{"compound": "Eu2ZnGe2OS6", "space_group": "P-421m", "method": "GGA-PBE", "spin moment of Eu [μB]": 6.74}
{"compound": "Ga2Sn2S5", "space_group": "Pna21, orthorhombic", "method": "HSE", "energy of formation [eV per atom]": -0.65}
{"compound": "Ruddlesden-Popper Ba3Zr2S7", "space_group": "P42/mnm, tetragonal", "system": "r2SCAN+rVV10 optimized structure", "observed": "band gap = 1.28 eV (single crystal, 295 K, photoluminescence peak)", "method": "B3LYP", "calculated band gap [eV]": 2.03}
{"compound": "Ba2HgS5", "space_group": "Pnma", "observed": "a = 12.19, b = 8.677, c = 8.371 Å (293 K, diffraction, on the paper's own axes)", "method": "GGA-PBE", "lattice constant a [Å]": 12.242, "lattice constant b [Å]": 8.802, "lattice constant c [Å]": 8.502}
{"compound": "beta-LiGaO2", "observed": "volume = 10.75 Å³/atom (diffraction)", "method": "BLYP", "volume [Å³ per atom]": 11.4}
{"compound": "thenardite (Na2SO4)", "space_group": "Fddd, orthorhombic", "observed": "volume = 12.67 Å³/atom (diffraction)", "method": "r²SCAN0", "volume [Å³ per atom]": 12.3}
{"compound": "rock-salt EuS", "method": "r²SCAN+D3", "spin moment of Eu [μB]": 6.78}
{"compound": "dhcp La", "space_group": "P63/mmc, hexagonal", "method": "SCAN", "net moment [μB per atom]": 0.00}
{"compound": "magnesite (MgCO3)", "space_group": "R-3c", "observed": "a = 4.633, c = 15.016 Å (magnesite)", "method": "r²SCAN", "lattice constant a [Å]": 4.627, "lattice constant c [Å]": 14.916}
{"compound": "C15 LaPt2", "space_group": "Fd-3m", "method": "vdW-DF2", "net moment [μB per atom]": 0.00}
{"compound": "NiCO3", "space_group": "R-3c, rhombohedral", "method": "B3LYP", "calculated least direct gap [eV]": 5.19}
{"compound": "LiNb3O8", "space_group": "P21/c", "method": "PBE0", "electronic permittivity": 4.70}
{"compound": "NiWO4", "space_group": "P2/c, monoclinic", "method": "PBE+U", "remark": "the highest polar mode's", "TO phonon at Γ [cm⁻¹]": 826}
{"compound": "Ba3Gd2P4S16", "space_group": "Pbcn, orthorhombic", "observed": "volume = 24.87 Å³/atom (293 K, diffraction)", "method": "HSEsol", "volume [Å³ per atom]": 24.7}
{"compound": "half-Heusler LaPdBi", "observed": "a = 6.82 Å", "method": "vdW-DF3-opt2", "lattice constant a [Å]": 6.896}
{"compound": "delafossite CoPdO2", "space_group": "R-3m", "observed": "bulk modulus = 224 GPa (3-layer polytype, powder, high-pressure XRD to 10 GPa)", "method": "PBE+D3", "bulk modulus [GPa]": 215}
{"compound": "Tl2O", "space_group": "R-3m, rhombohedral", "method": "HSEsol", "calculated band gap [eV]": 0.92}
{"compound": "Li3Al2", "space_group": "R-3m, rhombohedral", "observed": "a = 4.482, c = 14.18 Å (powder X-ray diffraction)", "method": "MS2", "lattice constant a [Å]": 4.436, "lattice constant c [Å]": 14.003}
{"compound": "CdSc2S4", "space_group": "Fd-3m", "system": "on the r2SCAN structure", "observed": "optical gap = 2.3 eV (spinel, optical absorption)", "method": "evGW0", "calculated least direct gap [eV]": 2.70}
{"compound": "Y2C electride", "space_group": "R-3m, rhombohedral", "observed": "a = 3.625, c = 17.964 Å (diffraction)", "method": "revPBE", "lattice constant a [Å]": 3.632, "lattice constant c [Å]": 18.517}
{"compound": "WOCl4", "space_group": "I4, tetragonal", "observed": "a = 8.48, c = 3.995 Å (crystal structure determination)", "method": "DFT-LDA", "lattice constant a [Å]": 8.160, "lattice constant c [Å]": 3.815}
{"compound": "scheelite-type LiGdF4", "method": "r²SCAN0", "calculated band gap [eV]": 11.37}
{"compound": "NbBr5", "space_group": "P-1, triclinic", "method": "revTPSS", "remark": "it relaxed far from the starting structure", "lattice constant a [Å]": 8.039, "lattice constant b [Å]": 8.571, "lattice constant c [Å]": 10.913, "cell angle α [degrees]": 111.32, "cell angle β [degrees]": 90.54, "cell angle γ [degrees]": 116.35}
{"compound": "AuSe", "space_group": "C2/m, monoclinic", "observed": "a = 8.363 Å (powder X-ray diffraction, on the paper's own axes)", "method": "revPBE+D3", "lattice constant a [Å]": 7.446, "lattice constant b [Å]": 3.738, "lattice constant c [Å]": 6.516, "cell angle β [degrees]": 109.81}
{"compound": "kotoite-type Ni3(BO3)2", "observed": "volume = 9.07 Å³/atom (diffraction)", "method": "revPBE+D3", "remark": "D3 may have made this false", "volume [Å³ per atom]": 9.2}
{"compound": "γ-CuBr", "space_group": "F-43m", "observed": "zone-centre TO phonon = 140 cm⁻¹ (γ)", "method": "SCAN", "TO phonon at Γ [cm⁻¹]": 126}
{"compound": "CsTa3O6(SeO3)2", "space_group": "P-3m1, trigonal", "observed": "a = 5.515, c = 10.571 Å (293 K, diffraction)", "method": "vdW-DF2", "lattice constant a [Å]": 5.680, "lattice constant c [Å]": 10.739}
{"compound": "NaI", "space_group": "Fm-3m", "observed": "zone-centre TO phonon = 117 cm⁻¹ (infrared reflectivity oscillator fit)", "method": "r²SCAN0", "TO phonon at Γ [cm⁻¹]": 115}
{"compound": "FeSiO3", "space_group": "Pbca", "observed": "formation enthalpy = -1195 kJ/mol, or -2.4775 eV/atom (ferrosilite, 298 K)", "method": "r²SCAN+rVV10", "energy of formation [eV per atom]": -2.35}
{"compound": "tetragonal BaWO4", "system": "geometry optimized with r2SCAN", "method": "G0W0@r²SCAN", "calculated band gap [eV]": 7.36}
{"compound": "HfAg", "space_group": "P4/nmm, tetragonal", "method": "DFT-LDA", "energy of formation [eV per atom]": -0.16}
{"compound": "LiOH", "space_group": "P4/nmm, tetragonal", "observed": "volume = 9.08 Å³/atom (diffraction)", "method": "r²SCAN+rVV10", "volume [Å³ per atom]": 8.5}